Simulation summary

* Li2Ag (P6/mmm): PET-OMat-S (machine-learned potential) bulk modulus 33 GPa
* cubic CsPbCl3 (Pm-3m): PBEsol+D3(BJ) volume 34.7 Å³ per atom [expt.: volume 35.22 Å³/atom (diffraction)]
* trigonal ScGe2SbTe5 (P3m1), under biaxial strain of +1% in the (0001) plane: DFT-LDA calculated smallest direct gap 0.411 eV
* CdHgBr4, sheet, on the lattice of CdHgCl4: GGA-PBE mean distance to the nearest neighbour 2.806 Å, height between the outermost atoms 3.343 Å, mean distance from the Br site to its 3 nearest neighbours 2.819 Å
* 3R-InSe: PBE+D3(BJ) bulk modulus 27 GPa [expt.: bulk modulus 24 GPa (γ, single crystal, single-crystal XRD)]
* tetragonal ZrNbN2 (I4_1/amd), under biaxial strain of +1% in the (001) plane: WC density of states at the Fermi level 0.455 states/eV per atom
* orthorhombic WMoO6 (Pmm2), uniaxial strain ε = +1.5% along [001]: PBE+rVV10L+U (remark: doubtful) hole mass (harmonic mean over directions) 1.642 m_e
* InGaAlAs3 (Cm): GGA-PBEsol formation energy -0.31 eV per atom
* klockmannite CuSe (P63/mmc), +2% uniaxial strain along [0001]: PET-OMAD-S (machine-learned potential) energy relative to the unstrained cell 2.964 meV/atom, uniaxial stress, positive in tension 2.411 GPa
* 2H-AlN, uniaxial strain ε = -1.6% along [0001]: DFT-LDA lowest optical phonon at the zone centre (negative if imaginary) 243.8 cm⁻¹
* rhombohedral LaScO3 (R-3c): PW91 hole mass (harmonic mean over directions) 0.845 m_e
* trigonal ZrMoN2 (P-3m1), at a pressure of 5 GPa: GGA-PBEsol lattice constant a 2.916 Å, lattice constant c 5.785 Å, density 8.389 g/cm³, mean distance to the nearest neighbour 2.194 Å, shortest distance from N to its first shell of neighbours 2.167 Å, longest distance from N to its first shell of neighbours 2.274 Å